Calculated properties

Q: What does r²SCAN give for intermetallic Pt3Sn [I4/mmm]?
A: The formation energy is -0.29 eV per atom.
When Pt3Sn (Pm-3m) is measured, the formation enthalpy is -200 kJ/mol, or -0.52 eV per atom (give or take 0.022, at 298 K, by direct calorimetry).

Q: What does r²SCAN give for a (131)-oriented surface of ZrGe2 (zirconium digermanide) [Cmcm]?
A: The work function is 4.30 eV.

Task: estimate the r²SCAN result for Ta5C3N3 [Cmcm].
Answer: net magnetic moment 0.00 μB per atom

Q: What does r2SCAN+rVV10 give for Al2Y2SrGe2Te3 [R3m]?
A: The volume is 28.4 Å³ per atom.

Task: estimate the r2SCAN+rVV10 result for Ba3GeO [Pnma].
Answer: density 5.45 g/cm³, energy above competing phases -34 meV/atom and cohesive energy 4.28 eV/atom

Q: What does r²SCAN give for strontium zinc germanide (Sr4Zn4Ge19) [I-43m]?
A: The net magnetic moment is 0.00 μB per atom.

Q: What does r2SCAN+U+rVV10 give for MoSiO5 [Pnma]?
A: The theoretical least direct gap is 2.73 eV.

Q: What does SCAN give for NaMgSCl [Pnma]?
A: The density is 2.16 g/cm³.

Q: What does r²SCAN give for ZrNb2WMoO13 [Pm]?
A: The theoretical band gap is 0.55 eV.

Q: What does r2SCAN+rVV10 give for CdBeCa3As2S2 [R-3m]?
A: The formation energy is -1.47 eV per atom.

Task: estimate the r²SCAN result for barium tantalum oxide (Ba13Ta16O48) [P4/mmm].
Answer: formation energy -3.20 eV per atom

Task: estimate the HSE result for MgCa2TeO6 [P-1].
Answer: formation energy -2.32 eV per atom

Q: What does HSE give for Ti4LaSrBaKO12 [Pmm2]?
A: The volume is 12.1 Å³ per atom.

Q: What does r2SCAN+rVV10 give for the (102) surface of GeF2 [P212121]?
A: The surface energy is 0.26 J/m².

Q: What does r²SCAN give for TaTiHf5MgN10 [Cm]?
A: The theoretical band gap is 0.00 eV.

Task: estimate the HSE result for MgZnO2 [P4/mmm].
Answer: volume 9.5 Å³ per atom

Q: What does r²SCAN give for MgZn2N2 [P-3m1]?
A: The net magnetic moment is 0.00 μB per atom.

Task: estimate the r²SCAN result for MgGa2GeP4 [I-4].
Answer: bulk modulus 79 GPa

Task: estimate the r²SCAN result for iron gallium nitride (FeGaN2) [I-42d].
Answer: net magnetic moment 0.00 μB per atom

Q: What does HSE give for MnHf3Se7 [R-3]?
A: The theoretical least direct gap is 1.83 eV.

Task: estimate the GGA-PBEsol result for yttrium nickel germanide (YNiGe) [Pnma].
Answer: density 7.10 g/cm³ and states at Fermi level 0.59 per eV per atom

Q: What does HSE give for lithium lutetium nitride (Li3LuN2) [Ia-3]?
A: The theoretical band gap is 3.11 eV.

Task: estimate the the study of adsorption in HSE06 (starting from r2SCAN's structures) result for a (100)-oriented surface of orthorhombic strontium bismuth tantalum oxide [Cmc2_1].
Answer: adsorption energy of OH by HSE06 2.18 eV

Task: estimate the r²SCAN result for zirconium rhodium boride (Zr11Rh4B25) [P-3m1].
Answer: formation energy -0.91 eV per atom

Task: estimate the r²SCAN result for Mg3BeGa5 [P321].
Answer: density 4.61 g/cm³, cohesive energy 2.66 eV/atom and states at Fermi level 0.175 per eV per atom

Q: What does r²SCAN give for PdPtIn2 [Fm-3m]?
A: The theoretical band gap is 0.00 eV.

Q: What does r²SCAN give for cobalt nickel antimonide (Co2NiSb3) [P6_3/mcm] (remark: the magnetic order is undecided)?
A: The largest atomic moment is 0.32 μB, the magnetisation is 0.00 T, the size of the spin polarisation at Fermi level is 0.00 % and the lead of parallel spins over the best other order is -2 meV per magnetic atom.

Task: estimate the r²SCAN result for titanium cobalt silicide (Ti2Co3Si) [R-3m].
Answer: formation energy -0.48 eV per atom

Task: estimate the HSE result for CuAl2O4H [Cm].
Answer: theoretical band gap 3.60 eV

Q: What does band alignment in G0W0 (on r2SCAN's bands) give for a (211)-oriented surface of B2 barium monotelluride (remark: about 0.3 eV less on a face of like energy)?
A: The ionisation energy by G0W0 at the most stable face is 4.76 eV and the electron affinity by G0W0 at the most stable face is 2.82 eV.
Experimentally, BaTe (cubic, Fm-3m) has an ionisation energy of 4.8 eV (298 K, photoelectric threshold) and an electron affinity of 1.43 eV (298 K).

Q: What does r²SCAN give for a (10-11)-oriented surface of erbium cobalt silicide (ErCo3Si2) [P6_3/mmc] (spin-paired calculation)?
A: The surface energy is 2.44 J/m².

Task: estimate the HSE result for Ac2Sn2O7 [Fd-3m].
Answer: theoretical least direct gap 3.91 eV